HSE predicts that a (001)-oriented surface of Ti-W compound TiW$_2$ (space group #139) (14.2 Å thick layer) has a calculated band gap of 0.00 eV. HSEsol gives ZnTiLa$_2$As$_2$O$_2$ (space group #115) a calculated band gap of 0.00 eV. HSE06+D3 gives an ultrathin sheet of YHBrI (space group #160) (2-layer) a calculated band gap of 4.18 eV. HSEsol gives Ca2PdH4 (space group I4/mmm) a calculated band gap of 0.63 eV. r²SCAN predicts that a (110)-oriented surface of Zr$_4$NO (space group #109) (10.7 Å thick layer) has a calculated band gap of 0.00 eV. MS-PBEl gives a (110)-oriented surface of Ca-Ni-In compound CaNi$_2$In$_2$ (space group #12) (11.1 Å thick layer) a calculated band gap of 0.00 eV. HSE predicts that SrAs2S6 (space group P-31m) has a calculated band gap of 1.16 eV. HSE predicts that Hf$_3$C (hafnium carbide) (space group #182) has a calculated band gap of 0.00 eV. r²SCAN predicts that a (111)-oriented surface of Pt-In-Ga compound Pt$_3$In$_8$Ga (space group #221) (7.4 Å thick layer) has a calculated band gap of 0.00 eV. MS-PBEl gives the Cr-Fe-Pd compound CrFePd$_6$ (space group #123) a calculated band gap of 0.00 eV. HISS+SOC predicts that InLaPo$_2$ (space group #38) has a calculated band gap of 0.31 eV. HSE gives a (100)-oriented surface of In$_4$GeS$_3$ (space group #139) (5.6 Å thick layer) a calculated band gap of 0.00 eV. GGA-PBEsol gives a (100)-oriented surface of Sc$_4$Ga$_2$O (scandium gallium oxide) (space group #139) (6.3 Å thick layer) a calculated band gap of 0.00 eV. BEEF-vdW predicts that NiSeS$_5$F$_2$ (space group #1) has a calculated band gap of 0.72 eV. HSE predicts that the (100) surface of Co3Pt3Ni2 (space group Immm) (5.4 Å film) has a calculated band gap of 0.00 eV. HSE predicts that CsKPdH4 (space group I-4m2) has a calculated band gap of 3.68 eV. HSE03+SOC predicts that the (100) surface of Sn2HgS3 (space group I4/mmm) (5.9 Å film) has a calculated band gap of 0.00 eV. HISS predicts that a (0001)-oriented surface of Fr$_2$RbSb (francium rubidium antimonide) (space group #194) (6.0 Å thick layer) has a calculated band gap of 0.59 eV. HSE predicts that Mg2CoIrSn2 (space group P-4m2) has a calculated band gap of 0.00 eV. GGA-PBEsol predicts that a (110) film of Co2PtAl3 (about 8 Å thick (on the ordered crystal's own axes), with Si for the outermost Al) has a calculated band gap of 0.00 eV. WC predicts that RuMoTi$_2$Sr$_4$O$_{12}$ (space group #139) has a calculated band gap of 0.55 eV. HSE predicts that InAgSO (space group #10) (remark: doubtful: the cell's symmetry or starting geometry may have kept it from a lower structure) has a calculated band gap of 0.85 eV. HSE predicts that Sr$_6$AsP$_3$ (space group #8) has a calculated band gap of 1.18 eV. HSE predicts that a (010) film of TiPd (about 11 Å thick (on the ordered crystal's own axes)) has a calculated band gap of 0.00 eV. HISS gives a (100)-oriented surface of Pt-Ni-Cu-Al compound Pt$_2$Ni$_2$Cu$_5$Al (space group #5) (8.4 Å thick layer) a calculated band gap of 0.00 eV. HSE gives a (0001)-oriented surface of indium(I) selenide (In$_2$Se) (space group #194) (16.9 Å thick layer) a calculated band gap of 0.00 eV. HSE gives a (100)-oriented surface of V-Ru-Ni-Ga compound VRuNiGa (space group #119) (3.8 Å thick layer) a calculated band gap of 0.00 eV. DD-r2SCANH gives Al2SiO5 (space group Cmcm) a calculated band gap of 9.73 eV. Experimentally, Al2SiO5 (Pnma) has a band gap of 9.1 eV (single crystal, XPS valence edge plus core-level electron energy loss onset). GGA-PBEsol predicts that RbCl$_3$ (rubidium chloride) (space group #2) has a calculated band gap of 2.24 eV. PBEsol+DMFT gives the Nb-W-Pt-Al compound NbWPtAl$_5$ (space group #25) a calculated band gap of 0.00 eV. HSE predicts that the (110) surface of RuPt8 (space group I4/mmm) (17.6 Å film) has a calculated band gap of 0.00 eV. HSE predicts that a (110)-cut slab of cadmium(II) oxide (CdO) (with a thickness of about 11 Å) has a calculated band gap of 1.28 eV.